Simulation summary

1. wurtzite CdS (space group P6₃mc), (101̄0)-plane biaxial strain: +2%, cell clamped out of plane: HSE06@PBE calculated VBM–CBM gap 2.0 eV; vs lab value: unstrained CdS (P63mc): band gap = 2.42 eV (bulk)
2. Mn4CoGe (space group Cmmm): HSE calculated VBM–CBM gap 0.0 eV
3. monoclinic MgHfZnCd (space group Cm): vdW-DF-cx calculated VBM–CBM gap 0.0 eV
4. Pt4Se7Te (space group P3m1): HSEsol calculated VBM–CBM gap 0.0 eV
5. monoclinic ZnSb₂O₆ (space group C2/m): DSH calculated VBM–CBM gap 3.4 eV; vs lab value: ZnSb2O6 (tri-rutile, P42/mnm): band gap = 3.38 eV (single crystal, optical absorption)
6. monoclinic Ge₂MnSe₄ (space group C2/m), magnetic ordering: 120° spiral: HSE calculated VBM–CBM gap 0.0 eV
7. tetragonal Rb₂MgMnF₆ (space group P4/mmm), +0.5% equibiaxial strain in (001): r²SCAN (remark: not the ground state) calculated VBM–CBM gap 3.4 eV
8. rhombohedral Al₂W₃ (space group R3̄m): r²SCAN calculated VBM–CBM gap 0.0 eV
9. orthorhombic Ga₃Al₂AsNP₃ (space group C222₁), (001)-plane biaxial strain: +1.5%, cell clamped out of plane: HSE calculated VBM–CBM gap 1.8 eV
10. monoclinic Sc₃Ru₂Zn₄ (space group C2/m): HSE calculated VBM–CBM gap 0.0 eV
11. orthorhombic Nb₄ReMo (space group Cmmm), under 1.5 GPa pressure: GGA-PBEsol calculated VBM–CBM gap 0.0 eV
12. orthorhombic CrCu₃ (space group Pmmn), +2% equibiaxial strain in (001): GGA-PBEsol calculated VBM–CBM gap 0.0 eV
13. hexagonal CsRbPdGe₂ (space group P6̄m2): HSE calculated VBM–CBM gap 0.9 eV
14. tetragonal Y₂MnCu₄As₃ (space group P4̄m2): HSE calculated VBM–CBM gap 0.0 eV
15. tetragonal InGaAlP₃ (space group I4mm): GGA-PBEsol calculated VBM–CBM gap 0.0 eV
16. triclinic In₁₂C₂P₃N (space group P1), +2.4% equibiaxial strain in (001): DFT-LDA calculated VBM–CBM gap 0.0 eV
17. rhombohedral Al₇PAs₆ (space group R3m): HSE06+D3(BJ) calculated VBM–CBM gap 2.1 eV
18. hexagonal ZnSe (space group P6₃/mmc): HSE (remark: doubtful) calculated VBM–CBM gap 0.7 eV; vs lab value: ZnSe (F-43m): band gap = 2.71 eV (direct)
19. orthorhombic Ge₂N₂O (space group Cmc2₁), +1.5% strain along the [100] axis, no transverse cell relaxation: HSE calculated VBM–CBM gap 4.4 eV
20. C6F4I2 (space group P21/c), +2% biaxial strain in the (001) plane: vdW-DF3-opt2 calculated VBM–CBM gap 2.7 eV
21. trigonal Cs₂LiRhF₆ (space group P3̄m1): HSE calculated VBM–CBM gap 4.6 eV
22. trigonal Hf₂TiSSe₅ (space group P3m1), +1% equibiaxial strain in (0001): r2SCAN+D3(BJ) calculated VBM–CBM gap 0.3 eV
23. triclinic C₂₄H₁₅F₆O₈SbS₈ (space group P1̄): HSE06+D3 calculated VBM–CBM gap 0.3 eV
24. rhombohedral Sb₆TeO₁₂ (space group R3̄): HSE calculated VBM–CBM gap 4.0 eV
25. hexagonal Sc₂HfO (space group P6₃/mmc): HSEsol calculated VBM–CBM gap 0.0 eV
26. Sr2Y4Au4ZnAgIn6 (space group Imm2), on the lattice of Ca2Y4Au4ZnAgIn6: HSE calculated VBM–CBM gap 0.0 eV
27. monoclinic CaCuO₂ (space group P2₁/m), under 4 GPa pressure: HSE calculated VBM–CBM gap 0.0 eV; vs lab value: CaCuO2 (P4/mmm) at ambient pressure: band gap = 1.5 eV
28. Gd2B3C2 (space group Cmmm): PBEsol+U calculated VBM–CBM gap 0.0 eV
29. AgNbO3 (space group C2/m): HSE calculated VBM–CBM gap 3.4 eV; vs lab value: AgNbO3 (phase not stated): band gap = 2.7 eV
30. monoclinic FeGaI₆ (space group Cm), under 2 GPa pressure: PBEsol0 calculated VBM–CBM gap 2.3 eV
31. tetragonal CaC₂ (space group I4/mmm), (001)-plane biaxial strain: +4.5%, cell clamped out of plane: GGA-PBEsol calculated VBM–CBM gap 1.5 eV
32. monoclinic ScBr₂I (space group C2/m): r²SCAN calculated VBM–CBM gap 2.9 eV